{"compound": "BeHF", "space_group": "I2₁2₁2₁", "method": "r²SCAN", "mean high-frequency relative permittivity": 2.077, "static refractive index n(0) averaged over directions": 1.441}
{"compound": "Ba3Lu4O9", "space_group": "R3", "system": "+1.5% uniaxial strain along [1-100]", "method": "PBEsol", "strain energy [meV per atom]": 1.767, "uniaxial stress (+ tensile, − compressive) [GPa]": 2.385}
{"compound": "α-SrSiO₃", "space_group": "C2/c", "system": "+3.6% biaxial strain in the (001) plane", "method": "PBEsol", "mean in-plane stress σ_∥ (positive = tensile) [GPa]": 3.378}
{"compound": "CuSrH₄", "space_group": "I4/mcm", "method": "SCAN", "density of states N(E) averaged over approximately E_F ± 0.4 eV [states/eV per atom]": 0.320}
{"compound": "ScCdGa", "space_group": "P-6m2", "method": "PBEsol", "θ_D^el [K]": 342.3}
{"compound": "Ga₅IrY", "space_group": "P4/mmm", "method": "vdW-DF-C09", "computed band gap E_g [eV]": 0.00}
{"compound": "CsLi2SbBr6", "space_group": "R-3", "method": "PBEsol", "softest optical mode frequency at q = 0 (negative if unstable) [cm⁻¹]": 31.88, "mean high-frequency relative permittivity": 3.443, "static refractive index n(0) averaged over directions": 1.856, "birefringence n_∥ − n_⊥ relative to the optic axis": -0.237}
{"compound": "Mo₂Ti", "space_group": "Fd-3m", "method": "r²SCAN", "mean atomic volume [Å^3/atom]": 16.8}
{"compound": "Mg2Cd2S3Se", "space_group": "R3m", "method": "PBEsol", "mean atomic volume [Å^3/atom]": 24.4}
{"compound": "Ag₂La₄O", "space_group": "I4/mmm", "method": "MACE-MPA-0 (machine-learned potential)", "remark": "without LO-TO splitting", "highest optical phonon frequency at Γ [cm⁻¹]": 218}
{"compound": "GaFe₅", "space_group": "C2/m", "system": "+2.4% uniaxial strain along [010]", "method": "r²SCAN", "softest optical mode frequency at q = 0 (negative if unstable) [cm⁻¹]": 117.7}
{"compound": "Cs₂O₈IBr", "space_group": "I-4m2", "system": "+1.5% biaxial strain in the (001) plane, other dimensions held", "method": "PET-OMat-S+D3(BJ) (machine-learned potential)", "strain energy [meV per atom]": 1.113, "mean in-plane stress σ_∥ (positive = tensile) [GPa]": 0.521}
{"compound": "Si₂SeS₂", "space_group": "Cc", "method": "N12", "remark": "doubtful", "conduction-band effective mass [m₀]": 1.32}
{"compound": "ordered InP₀.₂₅Sb₀.₇₅", "space_group": "Amm2", "method": "PET-OMAD-S (machine-learned potential)", "softest optical mode frequency at q = 0 (negative if unstable) [cm⁻¹]": 31.31, "directionally averaged lattice thermal conductivity κ_L at 300 K [W/m·K]": 6.524, "direction-averaged lattice contribution to the thermal conductivity at 300 K with every element isotopically pure [W/m·K]": 6.548}
{"compound": "BeS", "space_group": "P4₂/mnm", "method": "HISS", "computed E_g^dir [eV]": 5.455}
{"compound": "GaNi₂Pd", "space_group": "P4/mmm", "system": "+1.6% biaxial strain in the (110) plane", "method": "PET-OMat-S (machine-learned potential)", "strain energy [meV per atom]": 5.394, "mean in-plane stress σ_∥ (positive = tensile) [GPa]": 4.197}
{"compound": "GdTaO4", "space_group": "P2/c", "system": "-2% biaxial strain in the (001) plane", "method": "HSE06", "mean atomic volume [Å^3/atom]": 12.3, "expt.": "unstrained GdTaO4 (P2/c): volume 12.61 Å³/atom (diffraction)"}
{"compound": "CoRuHfSi", "space_group": "F-43m", "method": "HSEsol", "mean atomic volume [Å^3/atom]": 13.7}
{"compound": "RhPtW", "space_group": "I4mm", "method": "PBEsol", "remark": "without LO-TO splitting", "highest optical phonon frequency at Γ [cm⁻¹]": 228}
{"compound": "WAg₂S₄", "space_group": "I-42m", "system": "+1% uniaxial strain along [100]", "method": "PBEsol", "computed E_g^dir [eV]": 1.669}
{"compound": "Ga3Al2N3P2", "space_group": "R3m", "method": "r²SCAN", "E_form [eV atom⁻¹]": -0.56}
{"compound": "In₄AuAgNi₂Cu₂", "space_group": "Cm", "method": "HISS+SOC", "mean atomic volume [Å^3/atom]": 17.4}
{"compound": "TaNbCN", "space_group": "P31m", "method": "r²SCAN", "density [g/cc]": 10.54, "average nearest-neighbor distance [Å]": 2.101, "unit-cell parameter a [Å]": 5.264, "c-axis length [Å]": 5.906, "avg. 1NN shell distance (Nb site) [Å]": 2.181}
{"compound": "AuCs₃I₂", "space_group": "I4/mmm", "method": "HSE06", "softest optical mode frequency at q = 0 (negative if unstable) [cm⁻¹]": 16.80}